Simulation summary

Within PBEsol, cesium hexafluororhenate(IV) (space group P-3m1) is found to have a mass per unit volume of 5.608 g/cm³, an average nearest-neighbor distance ⟨dNN⟩ of 2.221 Å, a cell parameter a of 6.241 Å, a lattice parameter c of 4.969 Å and a ⟨dNN⟩ (Cs site, 12-fold coordination) of 3.156 Å. As measured, it has a = 6.268 Å (single crystal, 100 K, single-crystal X-ray diffraction).
Ga2BNAs2 (space group P3m1) was studied in r²SCAN, where its mass per unit volume equals 5.502 g/cm³, its average nearest-neighbor distance ⟨dNN⟩ equals 2.025 Å, its cell parameter a equals 3.513 Å and its lattice parameter c equals 17.74 Å.
V₂CrIr₂CuGa₂ (space group P-4m2) was studied in PBEsol, where its mass per unit volume equals 11.72 g/cm³, its average nearest-neighbor distance ⟨dNN⟩ equals 2.533 Å, its cell parameter a equals 4.173 Å, its lattice parameter c equals 6.030 Å and its ⟨dNN⟩ (V site, 8-fold coordination) equals 2.575 Å.
Within r²SCAN, Cd₃Hg₅S₄Se₄ (space group P3m1) is found to have a mass per unit volume of 6.732 g/cm³, an average nearest-neighbor distance ⟨dNN⟩ of 2.591 Å, a cell parameter a of 4.269 Å, a lattice parameter c of 27.89 Å and a ⟨dNN⟩ (Hg site, 4-fold coordination) of 2.620 Å.
K₂CaBr₄ (space group I4/mmm) was studied in HSE06, where its mass per unit volume equals 2.705 g/cm³, its average nearest-neighbor distance ⟨dNN⟩ equals 2.940 Å, its cell parameter a equals 5.657 Å, its lattice parameter c equals 16.80 Å and its ⟨dNN⟩ (K site, 9-fold coordination) equals 3.782 Å.
Within PBEsol, GdCuAl₄Ge₂ (space group R-3m) is found to have a mass per unit volume of 5.276 g/cm³, an average nearest-neighbor distance ⟨dNN⟩ of 2.541 Å, a cell parameter a of 4.119 Å, a lattice parameter c of 30.46 Å and a ⟨dNN⟩ (Cu site, 8-fold coordination) of 2.472 Å.
Within r²SCAN, tantalum disulfide (space group P4₂/mnm) is found to have a mass per unit volume of 6.734 g/cm³, an average nearest-neighbor distance ⟨dNN⟩ of 2.418 Å, a cell parameter a of 6.000 Å, a lattice parameter c of 3.358 Å and a ⟨dNN⟩ (S site, 3-fold coordination) of 2.446 Å. As measured, TaS2 (hexagonal, P63/mmc) has a density of 6.86 g/cm³.
CaAg6Sn2 (space group P4/mmm) was studied in PBEsol, where its mass per unit volume equals 8.239 g/cm³, its average nearest-neighbor distance ⟨dNN⟩ equals 2.826 Å, its cell parameter a equals 4.491 Å, its lattice parameter c equals 9.241 Å and its ⟨dNN⟩ (Ca site, 16-fold coordination) equals 3.574 Å.